Calculated properties

## GeRhTe₃, neutral Rh-on-Te antisite defect (Rh_Te) in a sheet, 30-atom host supercell
vdW-DF-C09 results
remark: doubtful: a missing or small moment may come from starting with too little spin, or none
calculated maximum bandgap in the neighbourhood of the Fermi energy: 0.560 eV
calculated ε(lowest unoccupied) − ε(highest occupied): 0.000 eV

## Cs2MgH4 (I4/mmm), neutral H vacancy (6-fold site), 63-atom cell
HSE06 results
calculated maximum bandgap in the neighbourhood of the Fermi energy: 2.496 eV
calculated ε(lowest unoccupied) − ε(highest occupied): 1.115 eV
M_tot per cell: 1 Bohr magnetons
largest local spin magnetic moment μ_spin: 0.023 Bohr magnetons

## AlVO₄ (aluminum vanadate) (F4̄3m)
mBEEF results
calculated maximum bandgap in the neighbourhood of the Fermi energy: 3.716 eV
calculated ε(lowest unoccupied) − ε(highest occupied): 3.716 eV

## NaAlAsO₄F (C2/c), neutral F-site vacancy (V_F), 32-atom host supercell
HLE16 results
calculated maximum bandgap in the neighbourhood of the Fermi energy: 2.734 eV
calculated ε(lowest unoccupied) − ε(highest occupied): 0.673 eV

## Zn3Mo2O9 (P21/m), Sc substituting for Mo (site 2 of 2), 1 in 4
HISS results
calculated maximum bandgap in the neighbourhood of the Fermi energy: 2.045 eV
calculated ε(lowest unoccupied) − ε(highest occupied): 1.083 eV
M_tot per cell: 3 Bohr magnetons
largest local spin magnetic moment μ_spin: 0.727 Bohr magnetons

## In₂AsSb (Pmc2₁), neutral Sb-site vacancy (V_Sb), 32-atom host supercell
TM results
remark: doubtful: the moment doesn't fit the electron count, so bands are partly filled on this k-mesh
calculated maximum bandgap in the neighbourhood of the Fermi energy: 0.286 eV
calculated ε(lowest unoccupied) − ε(highest occupied): 0.000 eV
expt.: InAs0.50Sb0.50 (alloy, zinc blende, F-43m): band gap 0.11 eV (film, 5 K, magneto-infrared transmission)

## CaAl₂B₂O₇ (R32), substitutional Ga on the Al site (Ga_Al), site fraction 1/8
HSE06 results
calculated maximum bandgap in the neighbourhood of the Fermi energy: 6.411 eV
calculated ε(lowest unoccupied) − ε(highest occupied): 6.411 eV

## ilmenite-type ZnSnO3 (R-3), Ta substituting for Sn, 12.5% Ta
HSE06 results
calculated maximum bandgap in the neighbourhood of the Fermi energy: 3.291 eV
calculated ε(lowest unoccupied) − ε(highest occupied): 0.000 eV
expt.: undoped ZnSnO3 (R-3): band gap 3.7 eV (powder, optical absorption)